DFT results

orthorhombic silicon diselenide [Ibam] ((100) biaxial strain, ε = -0.5%) was studied in SevenNet-0+D3(BJ) (machine-learned potential) (remark: doubtful: it relaxed to a cell whose proportions differ from the given one's by over 8%), where its volume per atom equals 26.5 Å^3/atom. Experiment gives unstrained SiSe2 (Ibam) a volume of 28.28 Å³/atom (diffraction). Within GGA-PBE, Hg3ZnCdSeTe4 [Cm] (+0.8% biaxial strain in the (010) plane) is found to have a volume per atom of 34.2 Å^3/atom. Within DFT-LDA, Sb2Se2Te [R-3m] ((0001) biaxial strain, ε = +1%) is found to have a volume per atom of 27.1 Å^3/atom. In the lab, unstrained Sb2Se2Te (R3m) shows a volume of 28.79 Å³/atom (diffraction). GeSnO4 [Cmmm] was studied in DFT-LDA, where its volume per atom equals 10.4 Å^3/atom. low-temperature Na2Ti3Cl8 was studied in GGA-PBEsol, where its volume per atom equals 20.9 Å^3/atom. In the lab, Na2Ti3Cl8 (R3m) shows a volume of 22.04 Å³/atom (diffraction). zinc-blende GaP [F-43m] was studied in GGA-PBEsol, where its volume per atom equals 20.1 Å^3/atom. Experimentally, it has a volume of 20.24 Å³/atom (diffraction). MnCo7 [P4/mmm] (-2% biaxial strain in the (110) plane) was studied in MEAM (force field), where its volume per atom equals 10.8 Å^3/atom. Within GGA-PBE, AlInB2Sb4 [P-4m2] ((110) biaxial strain, ε = +2%) is found to have a volume per atom of 25.7 Å^3/atom. Within GGA-PBE, MnIn2O4 [Fd-3m] is found to have a volume per atom of 13.6 Å^3/atom. fcc gold was studied in MACE-MPA-0 (machine-learned potential), where its volume per atom equals 18.1 Å^3/atom. As measured, Au (Fm-3m) has a volume of 16.96 Å³/atom (diffraction). Within MACE-MPA-0 (machine-learned potential), Co2Au2In3Al3 [Pm] is found to have a volume per atom of 17.9 Å^3/atom. hexagonal sodium antimonide [P63/mmc] was studied in PET-OMAD-S (machine-learned potential), where its volume per atom equals 28.9 Å^3/atom. Measurements on it find a volume of 29.48 Å³/atom (diffraction).